Calculated properties

[r²SCAN] ZrTaCrC [P-6m2, #187]: length of lattice vector a = 3.043 Å, c-axis length = 14.84 Å, density = 9.383 g cm⁻³, mean nearest-neighbor separation = 2.324 Å
[r²SCAN] Cu6Fe2SnS8 [P-4m2, #115], +1.5% isotropic strain within the (001) plane (remark: not the ground state): lattice strain Δd/d0 of the (001) planes = -1.711 %
[GLLB-SC] Zr2N2O [I4/mmm, #139], +3% biaxial strain parallel to (100), zero out-of-plane strain (remark: doubtful): effective mass of electrons = 0.46 m_e
[PET-MAD-S 1.6 (machine-learned potential)] Ag2SiTe3 [Imm2, #44]: enthalpy of formation = -0.09 eV per atom
[PBEsol] Fr3RbBrCl3 [Amm2, #38], lattice parameters set to Fr3KBrCl3 values: calculated smallest valence-to-conduction band gap at the same k-point = 4.146 eV
[r²SCAN] In7Zn5 [Pmm2, #25]: enthalpy of formation = 0.11 eV per atom
[WC] Mn2Fe3Al4 [P-3m1], at 4 GPa: D(E) averaged from about 0.2 eV below to about 0.2 eV above EF = 0.840 states/eV per atom, spin polarization near the Fermi level = -25.84 %, maximum atom-resolved spin moment = 1.635 μB
[PBEsol] CuAgCdPbSe2Te2 [P1]: volume per atom = 28.9 Å^3/atom
[BEEF-vdW] BaZn2 [C2/c, #15]: enthalpy of formation = -0.26 eV per atom
[HSE12s] iridium(IV) fluoride (IrF4) [Fdd2, #43], under 2.5 GPa: magnetic moment = 0.20 Bohr magnetons per atom
[HSE06] Pd3AuZn [C2/c, #15]: calculated E_gap = 0.00 eV
[LDA+U] rutile vanadium(IV) oxide: D(E) averaged from about 0.2 eV below to about 0.2 eV above EF = 0.104 states/eV per atom, spin polarization near the Fermi level = 100 %, maximum atom-resolved spin moment = 1.052 μB
[HSE12s] ordered InGaSn0.5Ge0.5Se3 [Amm2, #38]: calculated E_gap = 0.00 eV
[PET-OMat-S (machine-learned potential)] Sc3FeO6 [Cmc21, #36] (remark: not the ground state; without LO-TO splitting): highest-frequency Γ mode without LO–TO splitting = 672 1/cm
[r²SCAN+D3(BJ)] body-centered cubic sulphur hexafluoride, under 4 GPa (remark: doubtful: the pseudopotential, basis or grid may have caused an error): volume per atom = 11.5 Å^3/atom [measured: SF6 (C2/m) at ambient pressure: volume 12.64 Å³/atom (diffraction)]
[ωB97X] Ca2USb2O10 [C2/m, #12]: calculated E_gap = 9.47 eV
[PBEsol] Ge2Si2C [Imm2, #44], -1.2% isotropic strain within the (100) plane: D(E) averaged from about 0.2 eV below to about 0.2 eV above EF = 0.105 states/eV per atom, strain energy = 2.859 meV/atom, average in-plane normal stress (+ tensile, − compressive) = -2.160 GPa
[r²SCAN] ordered Cs0.5Rb0.5BrF2 [R-3m, #166]: hole effective mass mh* harmonically averaged over directions = 2.385 m_e, Voigt–Reuss–Hill shear modulus = 8.50 GPa, Hill-averaged Young's modulus = 22.43 GPa, C11 = 26.36 GPa, C12 = 14.08 GPa
[r²SCAN+D3(BJ)] TiWS3Se [R3m]: bulk elastic modulus = 54 GPa
[r²SCAN] CrIr3 [P63/mmc, #194], +2.25% axial strain along [0001] at fixed cross-section: D(E) averaged from about 0.2 eV below to about 0.2 eV above EF = 0.752 states/eV per atom, spin polarization near the Fermi level = 33.88 %, maximum atom-resolved spin moment = 2.187 μB
[PBEsol] BeCd2SSe2 [Imm2, #44]: calculated smallest valence-to-conduction band gap at the same k-point = 1.020 eV
[BEEF-vdW] YTaGa [P4/nmm, #129]: volume per atom = 21.9 Å^3/atom
[PBEsol] CsAlSe2 [Immm], at 8 GPa: strong-absorption edge at α = 10 × 10⁴ cm⁻¹ = 3.378 eV, reflectivity R(λ = 589 nm) = 21.37 %, n at 589 nm = 2.719, optical extinction coefficient at a wavelength of 589 nm = 0.000, n at 193 nm = 2.400, optical extinction coefficient at a wavelength of 193 nm = 2.212
[r²SCAN] Fe5Si7 [I4mm, #107], -3% biaxial strain parallel to (001), zero out-of-plane strain: magnetic moment = 0.42 Bohr magnetons per atom